We ran r2SCAN on Lu4SnN2S (P-6m2) (using the Sc4SnN2S cell parameters) and found that its resistivity ρ at 300 K is 16.9 μΩ cm.
When LiCu6In (P-6m2) is calculated with PBEsol, the resistivity ρ at 300 K is 5.2 μΩ cm.
We ran r2SCAN on ScIn2Al (P4/mmm) and found that its resistivity ρ at 300 K is 12.1 μΩ cm.
When MgZnInSn (P3m1) is calculated with r2SCAN, the resistivity ρ at 300 K is 23.8 μΩ cm.
We ran r2SCAN on CuNi4Zn5 (P4/mmm) and found that its resistivity ρ at 300 K is 4.8 μΩ cm.
We ran PBEsol on Ca3Ag2Zn (Cmmm) and found that its resistivity ρ at 300 K is 14.5 μΩ cm.
We ran PBEsol on Zr2TiVN4 (P3m1) and found that its resistivity ρ at 300 K is 54.8 μΩ cm.
As measured, unstrained TiAl3 (phase not stated) has a resistivity of 16.5 μΩ cm (fused sample). When TiAl3 (titanium trialuminide) (Pmmm) (using the NiAl3 cell parameters) is calculated with PBEsol, the resistivity ρ at 300 K is 21.5 μΩ cm.
When Zr4SnPN2 (P-6m2) is calculated with PBEsol, the resistivity ρ at 300 K is 19.7 μΩ cm.
We ran PBEsol on Ti2MoGa (P4/mmm) and found that its resistivity ρ at 300 K is 24.4 μΩ cm.
When Sc2MoB6 (P6/mmm) is calculated with r2SCAN, the resistivity ρ at 300 K is 14.2 μΩ cm.
When Mg3Cu3In (R-3m) (using the Mg3Rh3In cell parameters) is calculated with r2SCAN, the resistivity ρ at 300 K is 7.7 μΩ cm.
In experiments on Nb0.5Zr0.5 (alloy, Im-3m), the resistivity is 63 μΩ cm (polycrystal, 273 K, alloy wire). When ZrNb (P4/nmm) is calculated with PBEsol, the resistivity ρ at 300 K is 41.5 μΩ cm.
When LaNiAl2 (Cmcm) is calculated with PBEsol, the resistivity ρ at 300 K is 31.8 μΩ cm.
When TiIrRhGa (I-4m2) is calculated with r2SCAN, the resistivity ρ at 300 K is 19.9 μΩ cm.
When YRuZnSi2 (I-4m2) is calculated with PBEsol, the resistivity ρ at 300 K is 57.9 μΩ cm.
When NbCd3 (Pm-3m) is calculated with PBEsol, the resistivity ρ at 300 K is 12.3 μΩ cm.
When PtCu2Al2 (Cm) is calculated with r2SCAN, the resistivity ρ at 300 K is 10.8 μΩ cm.
We ran r2SCAN on HfPtAg2 (I4/mmm) (on the lattice of HfPtPd2) and found that its resistivity ρ at 300 K is 17.6 μΩ cm.
We ran PBEsol on BaLaZn2Ge2 (P-3m1) (using the BaLaZn2Si2 cell parameters) and found that its resistivity ρ at 300 K is 88.5 μΩ cm.
We ran PBEsol on ScZrRh2 (P4/mmm) and found that its resistivity ρ at 300 K is 19.7 μΩ cm.
When LaAu2AgAl2 (P-3m1) (on the lattice of SrAu2AgAl2) is calculated with r2SCAN, the resistivity ρ at 300 K is 22.0 μΩ cm.
When WRu2Ir (Cmcm) is calculated with r2SCAN, the resistivity ρ at 300 K is 16.9 μΩ cm.
When CaAgAl6 (P4/mmm) is calculated with r2SCAN, the resistivity ρ at 300 K is 14.0 μΩ cm.
We ran r2SCAN on Ti2NbMo3N6 (R3) (remark: doubtful: differences from other cells or methods may come from unequal k-meshes, smearings or other settings) and found that its resistivity ρ at 300 K is 46.7 μΩ cm.
When Hf2MoIn (P4/mmm) is calculated with PBEsol, the resistivity ρ at 300 K is 29.1 μΩ cm.
We ran PBEsol on TiRu2AgAl2 (Cmmm) (on the lattice of TiRu2RhAl2) and found that its resistivity ρ at 300 K is 18.0 μΩ cm.
When ZrRuPtZn (Pmmm) is calculated with PBEsol, the resistivity ρ at 300 K is 9.5 μΩ cm.
As measured, unstrained MoP2 (orthorhombic Cmc21) has a resistivity of 25.78 μΩ cm (single crystal, 300 K, four-probe resistivity). When MoP2 (molybdenum diphosphide) (Cmc2_1) (sheared by +6.75% between the [001] and [010] axes) is calculated with r2SCAN (remark: doubtful), the resistivity ρ at 300 K is 38.9 μΩ cm.
Experiment gives Rh (fcc, Fm-3m) at ambient pressure a resistivity of 4.7 μΩ cm (293 K). When hcp rhodium (P6_3/mmc) (at a pressure of 4 GPa) is calculated with r2SCAN, the resistivity ρ at 300 K is 8.6 μΩ cm.
We ran r2SCAN on Sr2ZrAlO6 (Fm-3m) and found that its resistivity ρ at 300 K is 33.9 μΩ cm.
When Nb5CN4 (P-6m2) is calculated with r2SCAN, the resistivity ρ at 300 K is 22.8 μΩ cm.